Calculated properties

When La4Cu4O9 (space group Pmm2) is calculated with r2SCAN+U, the volumetric mass density is 5.45 g/cm³ and the formation energy with respect to competing phases is 37 meV atom⁻¹.
When triclinic CuAl2SbO6 (space group P-1) is calculated with r2SCAN+rVV10, the volumetric mass density is 5.58 g/cm³, the formation energy with respect to competing phases is 56 meV atom⁻¹ and the cohesion energy is 5.46 eV per atom.
We ran r2SCAN on the (100) face of cubic Ca2MnAl3 intermetallic (space group P4332) and found that its γ_surf is 1.1 J/m2.
We ran r2SCAN on Nb3Cr2In (space group Pm) and found that its formation energy is 0.1 eV per atom.
When monoclinic titanium niobium vanadium telluride (TiNb3VTe4) (space group Cm) is calculated with r2SCAN, the maximum on-site magnetic moment is 1.92 μB, the magnetization is 0.00 T, the absolute DOS spin polarization at EF is 0.00 % and the energy gain of the FM state over the most stable alternative spin configuration is -5 meV per magnetic atom.
We ran r2SCAN on Cs5NiPt3 (space group P-62m) and found that its volume per atom is 40 Å3/atom.
We ran PBEsol+DMFT at 600 K with U = 13 eV and a fixed double counting, paramagnetic on pyrite-type NiS2 (u: 13.0, double counting: fixed, kelvin: 600) and found that its effective mass enhancement from dynamical mean-field theory is 2.10, its γ_DMFT per f.u. is 8.6 mJ/(mol K²), its max. long-lived local moment mz (DMFT, PM phase) is 0.50 μB and its largest instantaneous local magnetic moment along one axis from DMFT is 1.11 μB.
We ran r2SCAN on tetragonal Ba3P2F4 (space group P4/mmm) and found that its B0 is 49 GPa.
When Cu2O(O2) (space group C2/c) is calculated with r2SCAN+U, the computed E_gap is 1.1 eV.
We ran r2SCAN+rVV10 on CaC2-II (space group C2/c) and found that its B0 is 58 GPa. In experiments on CaC2 (CaC2-I, tetragonal, I4/mmm), the bulk modulus is 62 GPa (powder, in situ high-pressure XRD).
We ran r2SCAN+rVV10 on the (10-10) face of trigonal barium indium bismuth antimonide (BaIn2BiSb) (space group P-3m1) and found that its ionisation energy is 3.6 eV.
When tetragonal tungsten silicide (W5Si2) (space group P4/nmm) is calculated with r2SCAN, the volume per atom is 15 Å3/atom.
We ran HSE06+D3 on monoclinic hafnium molybdenum oxide (HfMoO5) (space group P21/c) and found that its computed minimum direct band gap is 3.99 eV and its volumetric mass density is 7.02 g/cm³.
When hexagonal tungsten beryllium boride (WBeB) (space group P-62m) is calculated with r2SCAN, the net magnetization is 0.0 μ_B/atom.
We ran HSE06 on tetragonal Zn2GeSe4 (space group I-4) and found that its computed minimum direct band gap is 2.04 eV, its volumetric mass density is 5.09 g/cm³ and its formation energy with respect to competing phases is 28 meV atom⁻¹.
We ran r2SCAN on monoclinic KSrNi2Ti8N12 (space group C2/m) (remark: the magnetic order is undecided) and found that its net magnetization is 0.1 μ_B/atom.